Crystal  Space group  Case  Functional  Remark  Result  experiment
In2 N1 Pt6  Fm-3m  -  SOGGA  -  density of electronic states g(E) within roughly 0.2 eV on either side of the Fermi level 0.648 states/eV per atom  -
Ir2 Mg1 Ta1  P4/mmm  -  SevenNet-l3i5 (machine-learned potential)  -  shear modulus (VRH average) 58.16 GPa; Hill-averaged Young's modulus 155.3 GPa; elastic stiffness constant C11 266.2 GPa; elastic stiffness constant C12 116.6 GPa; elastic stiffness constant C13 123.3 GPa; elastic stiffness constant C33 181.8 GPa  -
Mo1 N6 W5  P3m1  -  PET-OMat-S (machine-learned potential)  -  bulk modulus B 291 GPa  -
Co1 P2 Ru1 Zr1  I-4m2  -  PET-OMat-S (machine-learned potential)  -  lowest zone-center optical phonon frequency (negative if imaginary) 107.2 1/cm  -
Hf3 Pt2 S1 Se9  P3m1  uniaxial [1-100] strain of +0.5%  r2SCAN+rVV10  without LO-TO splitting  highest optical phonon frequency at Γ 305 1/cm  -
Al1 As1 B1 Ga1 In1 N3  P1  -  PBEsol  -  nearest-neighbor distance averaged over N atoms 1.613 Å  -
Ga2S2Te  I41md  +0.75% biaxial strain in the (110) plane  r2SCAN  -  unit cell dimension a 7.148 Å; cell parameter along the c axis 10.30 Å; calculated density 4.178 g/cm^3; average nearest-neighbor distance ⟨d_NN⟩ 2.354 Å; shortest Te nearest-neighbour distance 2.562 Å; largest Te–ligand distance in the first coordination shell 2.562 Å  -
Ba2 O9 V3  P21  biaxial ε_∥ = +0.5%, (001) plane  PBEsol  -  maximum site-projected spin moment 0.713 μ_B; energy relative to the unstrained structure 0.274 meV/atom; mean in-plane normal stress in the tension-positive convention 0.582 GPa  -
Al1 Co4 La1  Cmmm  -  PBEsol+DMFT  -  long-time d-shell moment in the paramagnet (maximum over sites) 0.768 μ_B; largest equal-time local magnetic moment of any d shell 1.590 μ_B; quasi-particle mass in units of the bare band mass 2.363  -
IrRhCuGa  F-43m  -  PET-OMAD-S (machine-learned potential)  -  lowest zone-center optical phonon frequency (negative if imaginary) 149.9 1/cm  -
Cl6 Ga1 Ge1 Rb1  P312  -  LDA  -  enthalpy of formation -1.4 eV per atom  -
K2 P1 Rb1  Fm-3m  -  r2SCAN  -  lowest zone-center optical phonon frequency (negative if imaginary) 75.35 1/cm  -
Ti2MoAlN2  Imm2  at 12 GPa  PET-MAD-S 1.6 (machine-learned potential)  -  atomic volume 11 Å³/atom  -
C1 Hf1 N1 Ti1  P4mm  -  MACE-MPA-0 (machine-learned potential)  -  enthalpy of formation -1.4 eV per atom  -
Fe1 Ni2 Ta1  I4/mmm  -  r2SCAN  -  net magnetization 0.6 Bohr magnetons per atom  -
Cu2 Rh1 Sc1  P4/mmm  -  r2SCAN  -  ρλ figure of merit for c-axis transport 30.59 10⁻¹⁶ Ω m²  -
Pd1 Pt2 Rh1  P4/mmm  -  r2SCAN  without LO-TO splitting  highest optical phonon frequency at Γ 213 1/cm  -
sodium disulfide  R3m  -  PBEsol  -  theoretical minimum direct band gap 1.006 eV  -
Al2 Cu1 Ni1 Pt2 Ti2  P-4m2  pressurized to 2.5 GPa  r2SCAN  without LO-TO splitting  highest optical phonon frequency at Γ 345 1/cm  -
Mo1 Ta1 W4  Cmmm  -  PBEsol+DMFT  -  long-time d-shell moment in the paramagnet (maximum over sites) 0.034 μ_B; largest equal-time local magnetic moment of any d shell 1.727 μ_B; quasi-particle mass in units of the bare band mass 1.017  -
Au3VSSe3  R3m  on the lattice of Ag3VSSe3  HSE06  -  lowest zone-center optical phonon frequency (negative if imaginary) 25.50 1/cm  -
orthorhombic platinum silicide  Pnma  under uniaxial strain of +2% in the [001] direction, other dimensions fixed  MACE-MPA-0 (machine-learned potential)  without LO-TO splitting  highest optical phonon frequency at Γ 358 1/cm  -
F4 Fe1 Li1  Cmmm  uniaxial [100] strain of +0.8%  PBEsol+DMFT  -  long-time d-shell moment in the paramagnet (maximum over sites) 4.809 μ_B; largest equal-time local magnetic moment of any d shell 4.826 μ_B  -
OsSb2  Pnnm  -  LAK  -  theoretical minimum direct band gap 1.053 eV  -
As4 Ge2 Mg1 Zn1  I-4  -  LDA  -  polycrystalline transverse sound velocity 2.583 km s⁻¹; Θ_D (elastic) 301.5 K  -
L12 FePd3  Pm-3m  biaxial ε_∥ = +4.5%, (110) plane  HSE06  -  density of electronic states g(E) within roughly 0.2 eV on either side of the Fermi level 0.357 states/eV per atom; near-E_F spin polarization -34.38 %; maximum site-projected spin moment 3.882 μ_B; energy relative to the unstrained structure 48.61 meV/atom; mean in-plane normal stress in the tension-positive convention 11.59 GPa  unstrained FePd3 (Cu3Au type, Pm-3m): ordered moment = 2.7 μB (for Fe)
La1 Pt3 Rh2  Cmmm  -  BEEF-vdW  -  atomic volume 19 Å³/atom  -
Au5 Sn2  P4/mmm  -  OFR2  -  density of electronic states g(E) within roughly 0.2 eV on either side of the Fermi level 0.282 states/eV per atom  -
KZn2GaSe4  I-4  -  r2SCAN  -  theoretical band gap 0.9 eV  -
Ga3 In1 P1 Sb3  P3m1  -  PET-MAD-S 1.6 (machine-learned potential)  without LO-TO splitting  highest optical phonon frequency at Γ 339 1/cm  -
Ge1 Si1  Amm2  under +4.5% shear between [100] and [001]  PET-MAD-S 1.6 (machine-learned potential)  without LO-TO splitting  highest optical phonon frequency at Γ 483 1/cm  Si0.5Ge0.5 (diamond-type random alloy, Fd-3m): highest zone-centre phonon = 490 cm⁻¹ (film, 300 K, Raman scattering)
Ag2 Hg1 O1 Si1 Te3  Cm  -  PBEsol  -  shear modulus (VRH average) 9.89 GPa; Hill-averaged Young's modulus 26.94 GPa; Poisson's ratio (Voigt–Reuss–Hill average) 0.363; v_L (polycrystal) 2.680 km s⁻¹; polycrystalline transverse sound velocity 1.244 km s⁻¹  -